Calculated properties

cubic NiTi<sub>2</sub> (No. 225), neutral Ti-on-Ni antisite defect, calculated in a cell of 24 atoms / DFT (PBEsol) / near-Fermi-level density of states (DOS, window half-width ≈ 0.4 eV) 1.561 states/eV per atom
O3-type sodium chromite, S-on-O substitution, site fraction 1/14 / DFT (PBE) (remark: not the ground state) / net μ<sub>spin</sub> per cell 21 μ_B / maximum local spin moment 2.798 μ_B
orthorhombic distrontium cuprate (Sr<sub>2</sub>CuO<sub>3</sub>) (No. 71), neutral O monovacancy (next to 2 Cu), calculated in a cell of 30 atoms / DFT (r2SCAN) / near-Fermi-level density of states (DOS, window half-width ≈ 0.4 eV) 0.140 states/eV per atom
trigonal ordered Si<sub>0.5</sub>Ge<sub>0.375</sub>Sn<sub>0.125</sub> (No. 156), In-on-Sn substitution, site fraction 1/4 / DFT (PBEsol) / unit-cell parameter a 3.969 angstrom / lattice parameter c 13.23 angstrom / average distance from the dopant site to its 4 nearest neighbors 2.523 angstrom / per-atom volume change ΔV/V<sub>0</sub> -0.239 %
monoclinic NbO<sub>8</sub>ScTaY (No. 3) / DFT (PBEsol) / average volume per atom 11.9 Å3/atom
monoclinic Cu<sub>2</sub>Pd<sub>5</sub> (No. 12), (1 0 0)-oriented surface, slab thickness = 16.4 Å / DFT-LDA / calculated VBM–CBM gap 0.00 eV
triclinic Al<sub>2</sub>AsGaPSb (No. 1) / hybrid DFT (HSE06) (remark: doubtful: it includes the strain energy of another functional's geometry) / mixing energy relative to GaAl<sub>2</sub>PAs<sub>2</sub> and GaAl<sub>2</sub>PSb<sub>2</sub> in the Cm structure 10.57 meV/atom
rhombohedral Au<sub>7</sub>Cs<sub>3</sub>RbSn<sub>2</sub> (No. 160) / DFT (r2SCAN) / D<sub>calc</sub> 8.552 g/cm³ / ⟨d<sub>NN</sub>⟩ 2.967 angstrom / unit-cell parameter a 6.921 angstrom / lattice parameter c 29.49 angstrom / average nearest-neighbor distance around Cs (CN = 17) 3.952 angstrom / average nearest-neighbor distance around Rb (CN = 17) 4.005 angstrom
α2-trititanium aluminide, (0001)-oriented surface, slab thickness = 9.2 Å / WC (remark: doubtful: it includes the strain energy of another functional's geometry) / surface formation energy 2.14 J m-2
HfSi (C2/c) / DFT (PBE) / average volume per atom 17.1 Å3/atom [measured: HfSi (Pnma): volume = 16.97 Å³/atom (diffraction)]
tetragonal Li<sub>2</sub>Sn<sub>5</sub> (No. 127), Bi-on-Sn substitution (site 2 of 2), Bi doping level: 5% / DFT (r2SCAN) (remark: doubtful) / near-Fermi-level density of states (DOS, window half-width ≈ 0.4 eV) 0.359 states/eV per atom
rhombohedral CaMgS<sub>2</sub> (No. 166), (11-20)-oriented surface, slab thickness = 5.7 Å / HSE06@PBE / IP 4.96 eV
orthorhombic AlNaTe<sub>2</sub> (No. 38), I-on-Te substitution (4-fold site), site fraction 1/18 / SevenNet-l3i5 (machine-learned potential) (remark: doubtful: it includes the strain energy of another functional's geometry) / substitution energy E<sub>sub</sub> -0.04 eV
trigonal AlN<sub>2</sub>Y (No. 156), (11-20)-oriented surface, slab thickness = 5.2 Å / DFT (PBE) / IP 3.73 eV
diamond-cubic Ge (Fd-3m), neutral Ge vacancy, 32-atom cell / DFT (PBEsol) / mean outward NN displacement Δr around the defect -0.403 angstrom / largest host-atom relaxation distance 0.403 angstrom
monoclinic ordered Ge<sub>0.5</sub>Si<sub>0.5</sub>O<sub>2</sub> (No. 14), (0 0 1)-oriented surface, slab thickness = 9.4 Å / DFT (PBE) / ⟨d<sub>NN</sub>⟩ 1.746 angstrom / distance between the top and bottom atomic planes of the slab 8.925 angstrom / shortest interatomic distance 1.651 angstrom
tetragonal Au<sub>4</sub>V (No. 87) / DFT (PBEsol) / unit-cell parameter a 6.435 angstrom / lattice parameter c 3.996 angstrom / D<sub>calc</sub> 16.83 g/cm³ / ⟨d<sub>NN</sub>⟩ 2.813 angstrom / shortest interatomic distance 2.808 angstrom [measured: a = 6.4, c = 3.98 Å (Ni4Mo type)]
tetragonal ordered Ge<sub>0.1</sub>Si<sub>0.9</sub> (No. 82), P-on-Si substitution (site 1 of 3), site fraction 1/27 / DFT-LDA (remark: doubtful: it includes the strain energy of another functional's geometry) / substitution energy E<sub>sub</sub> 0.12 eV
monoclinic AuSn<sub>4</sub> (No. 15), neutral Sn self-interstitial, supercell of 30 atoms, under gold-rich conditions / DFT (PBEsol) / energy of formation 1.90 eV
trigonal Ga<sub>2</sub>InP<sub>3</sub> (No. 156), (11-20)-oriented surface, slab thickness = 5.9 Å / DFT (PBEsol) / IP 5.34 eV
cubic boron phosphide / GW (G0W0@PBE) / calculated VBM–CBM gap 1.94 eV [measured: band gap = 2.0 eV (300 K)]
monoclinic Co<sub>2</sub>Cu (No. 10), (0 0 1)-oriented surface, slab thickness = 6.1 Å / PET-OMat-S (machine-learned potential) / surface formation energy 1.69 J m-2
trigonal Al<sub>3</sub>GaIn<sub>2</sub>N<sub>6</sub> (No. 157), Ge-on-In substitution, site fraction 1/6 / DFT (PBEsol) / calculated largest energy gap near the Fermi level 1.478 eV / calculated electronic gap between occupied and empty levels 0.000 eV
monoclinic MoNbS<sub>4</sub> (No. 8), two-dimensional structure, 1 layer thick / DFT (r2SCAN) / near-Fermi-level density of states (DOS, window half-width ≈ 0.2 eV) 0.438 states/eV per atom
Hf2ZrS2Se4 (Cm), N substituting for Se (site 4 of 4), 1 in 12 / r2SCAN+D3(BJ) / calculated largest energy gap near the Fermi level 1.135 eV / calculated electronic gap between occupied and empty levels 0.000 eV
trigonal Co<sub>2</sub>NiSi<sub>6</sub> (No. 164) / DFT (PBEsol) / formation energy per atom -0.55 eV per atom
tetragonal As<sub>3</sub>GaIn<sub>2</sub> (No. 119), Sn-on-In substitution, Sn doping level: 10% / DFT (PBE) / unit-cell parameter a 4.280 angstrom / lattice parameter c 18.27 angstrom / average distance from the dopant site to its 4 nearest neighbors 2.682 angstrom / per-atom volume change ΔV/V<sub>0</sub> 0.968 %
tetragonal As<sub>2</sub>Ga<sub>2</sub>InP (No. 119), (1 0 0)-oriented surface, slab thickness = 8.1 Å / HSE06@PBE / calculated VBM–CBM gap 1.52 eV
rhombohedral ordered Cd<sub>0.2</sub>Zn<sub>0.8</sub>S<sub>0.8</sub>Te<sub>0.2</sub> (No. 160) / DFT (PBE) / B<sub>0</sub> 58 GPa
trigonal La<sub>2</sub>LuO<sub>6</sub>Y (No. 156) / SevenNet-0 (machine-learned potential) / average volume per atom 15.0 Å3/atom
trigonal Pb<sub>2</sub>S<sub>3</sub>Sn (No. 164), Au-on-Pb substitution, site fraction 1/8 / DFT (PBE) / unit-cell parameter a 4.174 angstrom / lattice parameter c 10.42 angstrom / average distance from the dopant site to its 6 nearest neighbors 2.887 angstrom / per-atom volume change ΔV/V<sub>0</sub> -0.863 %
trigonal Au<sub>2</sub>CuSn<sub>3</sub> (No. 164), (10-10)-oriented surface, slab thickness = 7.4 Å / DFT (PBE) / E<sub>vac</sub> − E<sub>F</sub> 4.19 eV